Simulation summary

AgCd2AlSe4 [P1, triclinic], ordered P1 structure with 54% unlike-atom pairs
functional: hybrid DFT (HSE06)
D_calc: 5.186 g/cm³
nearest-neighbor distance averaged over all atoms: 2.489 angstrom
a: 8.141 angstrom
b: 8.166 angstrom
unit-cell edge length c: 8.497 angstrom

KTiSe2 [C2/c, monoclinic]
functional: DFT (r2SCAN)
D_calc: 3.287 g/cm³
nearest-neighbor distance averaged over all atoms: 2.694 angstrom
a: 7.864 angstrom
b: 11.61 angstrom
unit-cell edge length c: 6.125 angstrom
conventional-cell β: 117.7 degrees

vacancy-ordered double perovskite Cs2TeBr6, under uniaxial strain of -0.75% in the [001] direction
functional: hybrid DFT (HSE06)
D_calc: 4.119 g/cm³
nearest-neighbor distance averaged over all atoms: 2.982 angstrom
shortest center-to-vertex distance in the Br coordination polyhedron: 2.702 angstrom
maximum first-shell bond length around bromine: 2.704 angstrom

Ta4Ir5P5 [I-4, tetragonal]
functional: hybrid DFT (HSE06)
D_calc: 12.36 g/cm³
nearest-neighbor distance averaged over all atoms: 2.477 angstrom
a: 9.170 angstrom
unit-cell edge length c: 5.879 angstrom
d_avg (P site to first-shell neighbours): 2.733 angstrom

C6H28N6S6Si2 [P-1, triclinic]
functional: DFT (PBEsol)
D_calc: 1.470 g/cm³
nearest-neighbor distance averaged over all atoms: 1.251 angstrom
a: 8.596 angstrom
b: 10.42 angstrom
unit-cell edge length c: 11.94 angstrom
average of the 4 shortest interatomic distances from the Si site: 2.143 angstrom

MgLu2B6 [P63/mmc, hexagonal]
functional: DFT (r2SCAN)
D_calc: 7.582 g/cm³
nearest-neighbor distance averaged over all atoms: 2.082 angstrom
a: 5.506 angstrom
unit-cell edge length c: 7.326 angstrom

RuNi3Si2 [P-6m2, hexagonal]
functional: DFT (r2SCAN)
D_calc: 8.027 g/cm³
nearest-neighbor distance averaged over all atoms: 2.340 angstrom
a: 3.994 angstrom
unit-cell edge length c: 4.991 angstrom
average of the 11 shortest interatomic distances from the Ru site: 2.524 angstrom

Ca3Hf2S7 [I4/mmm, tetragonal]
functional: hybrid DFT (HSE06)
D_calc: 4.066 g/cm³
nearest-neighbor distance averaged over all atoms: 2.571 angstrom
a: 4.907 angstrom
unit-cell edge length c: 23.80 angstrom
d_avg (Ca site to first-shell neighbours): 3.321 angstrom

rock salt ZrC
functional: DFT (r2SCAN)
D_calc: 6.550 g/cm³
nearest-neighbor distance averaged over all atoms: 2.356 angstrom
a: 4.713 angstrom
average of the 6 shortest interatomic distances from the Zr site: 2.356 angstrom
experiment: density 6.6 g/cm³ (cubic, 293 K), a = 4.696 Å (polycrystal, 97.3% dense, XRD with Si internal standard)

Cs2SrSnGeTe4 [Cm]
functional: DFT (r2SCAN)
D_calc: 4.847 g/cm³
nearest-neighbor distance averaged over all atoms: 3.106 angstrom
a: 18.98 angstrom
b: 4.434 angstrom
unit-cell edge length c: 9.673 angstrom
conventional-cell β: 117.4 degrees

Mg3HgTi4N8 [P1, triclinic]
functional: DFT (r2SCAN)
D_calc: 4.645 g/cm³
nearest-neighbor distance averaged over all atoms: 1.975 angstrom
a: 5.294 angstrom
b: 5.775 angstrom
unit-cell edge length c: 6.748 angstrom
average of the 4 shortest interatomic distances from the Hg site: 2.295 angstrom

Mo2HfVN4 [R3m]
functional: DFT (PBEsol)
D_calc: 9.846 g/cm³
nearest-neighbor distance averaged over all atoms: 2.091 angstrom
a: 3.092 angstrom
unit-cell edge length c: 29.16 angstrom
average of the 6 shortest interatomic distances from the Mo site: 2.188 angstrom

Mg2Ge2S3Se [C2/m, monoclinic]
functional: DFT (PBEsol)
D_calc: 4.023 g/cm³
nearest-neighbor distance averaged over all atoms: 2.654 angstrom
a: 6.539 angstrom
b: 3.776 angstrom
unit-cell edge length c: 12.53 angstrom
conventional-cell β: 100.0 degrees

VMn [Imma]
functional: DFT (r2SCAN)
D_calc: 7.536 g/cm³
nearest-neighbor distance averaged over all atoms: 2.454 angstrom
a: 2.851 angstrom
b: 3.995 angstrom
unit-cell edge length c: 8.194 angstrom
average of the 8 shortest interatomic distances from the Mn site: 2.470 angstrom

AgCu8 [I4/mmm]
functional: DFT (r2SCAN)
D_calc: 9.351 g/cm³
nearest-neighbor distance averaged over all atoms: 2.526 angstrom
a: 2.612 angstrom
unit-cell edge length c: 32.07 angstrom
shortest interatomic distance involving Ag: 2.612 angstrom

In2Ga2BN5 [R3m, rhombohedral]
functional: DFT (r2SCAN)
D_calc: 6.223 g/cm³
nearest-neighbor distance averaged over all atoms: 1.863 angstrom
a: 3.230 angstrom
unit-cell edge length c: 39.87 angstrom
d_avg (N site to first-shell neighbours): 1.973 angstrom